Boltzmann equation in PET-MAD, on a structure that the potential relaxed and DFT didn't run on trigonal BeAlAsTe (space group #156), temperature: 300, grain: 20 finished: average lattice thermal conductivity at 300 K from the Boltzmann transport equation with a machine-learned potential = 47.68 W m-1 K-1, MLIP-BTE lattice thermal conductivity κL in the best-conducting direction at 300 K = 53.44 W m-1 K-1, lowest directional lattice thermal conductivity at 300 K from the Boltzmann transport equation with a machine-learning interatomic potential = 36.14 W m-1 K-1, max-to-min anisotropy ratio of the phonon thermal conductivity at 300 K from BTE calculations with a machine-learned force field = 1.48, directionally averaged lattice thermal conductivity κL of the isotopically pure crystal at 300 K from the phonon BTE with an ML potential = 54.18 W m-1 K-1, mode-averaged relative phonon linewidth ⟨Γ/ω⟩ (MLFF + BTE, 300 K) = 0.37 %
r²SCAN run on hexagonal In₂Ga₃O₇ (space group #194), (0001) slab finished: surface energy σ = 0.14 J m-2
HSE run on monoclinic AuSbS₂ (space group #15) finished: calculated direct band gap = 2.09 eV, calculated electronic band gap Eg with SOC included = 2.00 eV
HSE run on tetragonal Sr₁₇LaCoTi₆Ge₂O₃₆ (space group #107) finished: calculated band gap Eg = 2.59 eV
HSE run on triclinic CsScBr₄ (space group #2) finished: calculated direct band gap = 4.52 eV, calculated electronic band gap Eg with SOC included = 4.42 eV, theoretical density = 3.60 g/cm³, E_compound − E_competing phases = 16 meV/atom
r2SCAN+rVV10 run on monoclinic Se₈S (space group #5) finished: modulus of rigidity (G) = 11 GPa, Young's modulus of elasticity = 28 GPa
r2SCANh run on rhombohedral AuScS₂ (space group #166) finished: calculated direct band gap = 2.92 eV, theoretical density = 5.59 g/cm³
r2SCAN+U+rVV10 run on triclinic FeSb₂O(CO₂)F₁₁ (space group #1) finished: net magnetization = 0.00 μ_B/atom
r2SCAN+rVV10 run on monoclinic InAlSe₃ (space group #8) finished: calculated direct band gap = 1.34 eV
r²SCAN run on Ba2Cd(BO3)2 (space group Ccce), (100) surface finished: E_vac − E_VBM = 5.26 eV
r²SCAN run on tetragonal CeBiNSe₂ (space group #129), (001) slab finished: surface energy σ = 0.13 J m-2
r²SCAN run on monoclinic LaB₂N₃ (space group #4), (001) slab finished: surface energy σ = 1.17 J m-2
r2SCAN+rVV10 run on NaCuF2 (space group R-3m), (11-20) surface finished: surface energy σ = 0.42 J m-2
HSE run on beta-WO₃ (space group #60) finished: E_f = -2.12 eV atom⁻¹ [measured: WO3 (P21/c): formation enthalpy = -2.184 eV/atom]
r²SCAN run on hexagonal RbNb₆S₈ (space group #174) finished: V/N = 18.6 Å3/atom
GGA-PBEsol run on hexagonal Mg₂Cu₃Zn (space group #194) finished: theoretical density = 5.92 g/cm³, E_compound − E_competing phases = -2 meV/atom, Fermi-level density of states = 0.36 per eV per atom